{"formula": "orthorhombic HfSSe", "sg": "Pnma, no. 62", "xc": "DFT (r2SCAN)", "GH [GPa]": 38.52, "Hill Young's modulus EH [GPa]": 100.1, "Hill-averaged Poisson ratio": 0.299, "longitudinal sound speed in the polycrystalline material [km s⁻¹]": 4.231, "isotropic aggregate VS [km s⁻¹]": 2.265}
{"formula": "Ba4AsSbBr2", "sg": "P2/m", "xc": "DFT (PBEsol)", "GH [GPa]": 14.21, "Hill Young's modulus EH [GPa]": 35.92, "highest phonon frequency at q = 0 for the cell used in the calculation [cm^-1]": 133.1, "Hill-averaged Poisson ratio": 0.264, "longitudinal sound speed in the polycrystalline material [km s⁻¹]": 3.025, "isotropic aggregate VS [km s⁻¹]": 1.714}
{"formula": "tetragonal SrMgAuSi2", "sg": "I-4m2, no. 119", "xc": "PET-OMat-S (machine-learned potential)", "GH [GPa]": 45.61, "Hill Young's modulus EH [GPa]": 111.5, "single-crystal elastic constant C11 [GPa]": 123.9, "single-crystal elastic constant C12 [GPa]": 29.52, "single-crystal elastic constant C13 [GPa]": 40.00, "single-crystal elastic constant C33 [GPa]": 137.3}
{"formula": "rock-salt LiCl", "sg": "Fm-3m, no. 225", "xc": "PET-OMAD-S (machine-learned potential)", "GH [GPa]": 23.37, "Hill Young's modulus EH [GPa]": 57.05, "single-crystal elastic constant C11 [GPa]": 62.24, "single-crystal elastic constant C12 [GPa]": 19.95, "single-crystal elastic constant C44 [GPa]": 24.98, "Hill-averaged Poisson ratio": 0.221, "lab value": "shear modulus = 19.23 GPa (rock salt, 295 K, Hill average of measured single-crystal constants, ultrasonic pulse), Young's modulus = 47.97 GPa (NaCl structure, polycrystal, 298 K, Voigt-Reuss-Hill average of single-crystal constants, from single-crystal elastic constants), C11 = 49.27 GPa (single crystal, 300 K), C12 = 22.8 GPa (NaCl structure, single crystal, 298 K, adiabatic, ultrasonic), C44 = 24.9 GPa (rock salt, single crystal), Poisson's ratio = 0.217 (rock salt, 300 K, Hill average of measured single-crystal constants, ultrasonic pulse)"}
{"formula": "Mg4Pd6SbAs", "sg": "C2/m", "xc": "SevenNet-l3i5 (machine-learned potential)", "GH [GPa]": 15.61, "Hill Young's modulus EH [GPa]": 44.19, "highest phonon frequency at q = 0 for the cell used in the calculation [cm^-1]": 266.9, "Hill-averaged Poisson ratio": 0.415, "longitudinal sound speed in the polycrystalline material [km s⁻¹]": 3.718, "isotropic aggregate VS [km s⁻¹]": 1.414}
{"formula": "MgAg2SiSSe3", "sg": "Cm", "xc": "MACE-MPA-0 (machine-learned potential)", "GH [GPa]": 13.05, "Hill Young's modulus EH [GPa]": 35.88, "Hill-averaged Poisson ratio": 0.374, "longitudinal sound speed in the polycrystalline material [km s⁻¹]": 3.824, "isotropic aggregate VS [km s⁻¹]": 1.714, "Debye temperature from elastic constants [K]": 196.6}
{"formula": "monoclinic In3GaTeSe2S", "sg": "Cm, no. 8", "xc": "rVV10", "GH [GPa]": 12.87, "Hill Young's modulus EH [GPa]": 33.13, "highest phonon frequency at q = 0 for the cell used in the calculation [cm^-1]": 252.1, "ΔE_mix vs. Cm In4TeSe2S and Cm Ga4TeSe2S [meV per atom]": 27.47, "Hill-averaged Poisson ratio": 0.287}
{"formula": "rhombohedral NaIrTe2", "sg": "R3m, no. 160", "xc": "PET-MAD-S 1.6 (machine-learned potential)", "GH [GPa]": 14.37, "Hill Young's modulus EH [GPa]": 39.30, "single-crystal elastic constant C11 [GPa]": 99.81, "single-crystal elastic constant C12 [GPa]": 39.58, "single-crystal elastic constant C13 [GPa]": 30.73, "single-crystal elastic constant C33 [GPa]": 60.39}
{"formula": "tetragonal BaEu4Y", "sg": "P4/mmm, no. 123", "xc": "SevenNet-l3i5 (machine-learned potential)", "GH [GPa]": 6.25, "Hill Young's modulus EH [GPa]": 16.50, "single-crystal elastic constant C11 [GPa]": 22.94, "single-crystal elastic constant C12 [GPa]": 6.79, "single-crystal elastic constant C13 [GPa]": 14.03, "single-crystal elastic constant C33 [GPa]": 24.57}
{"formula": "LuAu4Sn", "sg": "P6/mmm", "xc": "PET-OMat-S (machine-learned potential)", "GH [GPa]": 10.30, "Hill Young's modulus EH [GPa]": 29.74, "single-crystal elastic constant C11 [GPa]": 137.3, "single-crystal elastic constant C12 [GPa]": 127.6, "single-crystal elastic constant C13 [GPa]": 54.62, "single-crystal elastic constant C33 [GPa]": 97.23}
{"formula": "orthorhombic AuCu3In2", "sg": "Amm2, no. 38", "xc": "MACE-MPA-0 (machine-learned potential)", "GH [GPa]": 23.41, "Hill Young's modulus EH [GPa]": 64.96, "Hill-averaged Poisson ratio": 0.388, "longitudinal sound speed in the polycrystalline material [km s⁻¹]": 3.498, "isotropic aggregate VS [km s⁻¹]": 1.499, "Debye temperature from elastic constants [K]": 198.5}
{"formula": "orthorhombic CdZn3Te2Se2", "sg": "Pmm2, no. 25", "xc": "MACE-MPA-0 (machine-learned potential)", "GH [GPa]": 19.69, "Hill Young's modulus EH [GPa]": 51.76, "highest phonon frequency at q = 0 for the cell used in the calculation [cm^-1]": 196.6, "ΔE_mix vs. Pmm2 CdZn3Se4 and Pmm2 CdZn3Te4 [meV per atom]": 20.50, "Hill-averaged Poisson ratio": 0.315, "longitudinal sound speed in the polycrystalline material [km s⁻¹]": 3.705}
{"formula": "trigonal Ga4TeS3", "sg": "P3m1, no. 156", "xc": "rVV10", "GH [GPa]": 17.31, "Hill Young's modulus EH [GPa]": 44.06, "single-crystal elastic constant C11 [GPa]": 86.55, "single-crystal elastic constant C12 [GPa]": 26.49, "single-crystal elastic constant C13 [GPa]": 12.23, "single-crystal elastic constant C33 [GPa]": 40.77}
{"formula": "tetragonal Y3Sc2In2N7", "sg": "I4/mmm, no. 139", "xc": "SevenNet-l3i5 (machine-learned potential)", "remark": "doubtful: the cell is unstable against strain in DFT", "GH [GPa]": 96.90, "Hill Young's modulus EH [GPa]": 242.0, "single-crystal elastic constant C11 [GPa]": 295.9, "single-crystal elastic constant C12 [GPa]": 86.66, "single-crystal elastic constant C13 [GPa]": 100.6, "single-crystal elastic constant C33 [GPa]": 276.8}
{"formula": "tetragonal LiMn2GaO4", "sg": "I-42m, no. 121", "xc": "MACE-MPA-0 (machine-learned potential)", "remark": "not the ground state", "GH [GPa]": 36.23, "Hill Young's modulus EH [GPa]": 96.35, "single-crystal elastic constant C11 [GPa]": 119.6, "single-crystal elastic constant C12 [GPa]": 73.54, "single-crystal elastic constant C13 [GPa]": 85.41, "single-crystal elastic constant C33 [GPa]": 123.3}
{"formula": "tetragonal HfNbSi2As2", "sg": "P4mm, no. 99", "xc": "PET-OMat-S (machine-learned potential)", "GH [GPa]": 78.76, "Hill Young's modulus EH [GPa]": 196.8, "single-crystal elastic constant C11 [GPa]": 227.3, "single-crystal elastic constant C12 [GPa]": 80.23, "single-crystal elastic constant C13 [GPa]": 81.73, "single-crystal elastic constant C33 [GPa]": 235.9}
{"formula": "tetragonal Al5P4Sb", "sg": "I-4m2, no. 119", "xc": "PET-OMat-S (machine-learned potential)", "GH [GPa]": 40.06, "Hill Young's modulus EH [GPa]": 101.7, "single-crystal elastic constant C11 [GPa]": 131.3, "single-crystal elastic constant C12 [GPa]": 32.31, "single-crystal elastic constant C13 [GPa]": 55.22, "single-crystal elastic constant C33 [GPa]": 112.4}
{"formula": "monoclinic Fr2Rb4I5Br", "sg": "C2/m, no. 12", "xc": "DFT (PBEsol)", "GH [GPa]": 5.06, "Hill Young's modulus EH [GPa]": 13.12, "highest phonon frequency at q = 0 for the cell used in the calculation [cm^-1]": 90.24, "ΔE_mix vs. P-3m1 FrRb2Br3 and P-3m1 FrRb2I3 [meV per atom]": 3.880, "Hill-averaged Poisson ratio": 0.298, "longitudinal sound speed in the polycrystalline material [km s⁻¹]": 2.058}
{"formula": "CaY2Pt3", "sg": "P4/mmm", "xc": "MACE-MPA-0 (machine-learned potential)", "GH [GPa]": 34.34, "Hill Young's modulus EH [GPa]": 90.27, "single-crystal elastic constant C11 [GPa]": 125.8, "single-crystal elastic constant C12 [GPa]": 60.64, "single-crystal elastic constant C13 [GPa]": 57.58, "single-crystal elastic constant C33 [GPa]": 126.5}
{"formula": "tetragonal HfAu5Al", "sg": "P4/mmm, no. 123", "xc": "SevenNet-0 (machine-learned potential)", "remark": "doubtful: it relaxed to a cell whose proportions differ from the given one's by over 8%", "GH [GPa]": 12.50, "Hill Young's modulus EH [GPa]": 36.17, "single-crystal elastic constant C11 [GPa]": 137.7, "single-crystal elastic constant C12 [GPa]": 112.1, "single-crystal elastic constant C13 [GPa]": 105.6, "single-crystal elastic constant C33 [GPa]": 117.7}
{"formula": "tetragonal Cs2TeO4", "sg": "I4/mmm, no. 139", "xc": "SevenNet-l3i5 (machine-learned potential)", "remark": "doubtful: it relaxed to a cell whose proportions differ from the given one's by over 8%", "GH [GPa]": 15.73, "Hill Young's modulus EH [GPa]": 36.37, "single-crystal elastic constant C11 [GPa]": 117.0, "single-crystal elastic constant C12 [GPa]": 12.96, "single-crystal elastic constant C13 [GPa]": 6.65, "single-crystal elastic constant C33 [GPa]": 3.26}
{"formula": "Ga2S5", "sg": "C2/m", "xc": "MACE-MPA-0+D3(BJ) (machine-learned potential)", "GH [GPa]": 17.67, "Hill Young's modulus EH [GPa]": 44.36, "highest phonon frequency at q = 0 for the cell used in the calculation [cm^-1]": 419.1, "Hill-averaged Poisson ratio": 0.255}
{"formula": "hexagonal KGaGe", "sg": "P63/mmc, no. 194", "xc": "DFT (PBEsol)", "GH [GPa]": 24.00, "Hill Young's modulus EH [GPa]": 57.81, "single-crystal elastic constant C11 [GPa]": 108.7, "single-crystal elastic constant C12 [GPa]": 27.78, "single-crystal elastic constant C13 [GPa]": 4.81}
{"formula": "Na3LiCu4S4", "sg": "C2/m", "xc": "PET-OMat-S+D3(BJ) (machine-learned potential)", "GH [GPa]": 31.66, "Hill Young's modulus EH [GPa]": 79.61, "highest phonon frequency at q = 0 for the cell used in the calculation [cm^-1]": 362.2, "ΔE_mix vs. P63/mmc NaCuS and P63/mmc LiCuS [meV per atom]": 9.523, "Hill-averaged Poisson ratio": 0.257, "longitudinal sound speed in the polycrystalline material [km s⁻¹]": 4.938}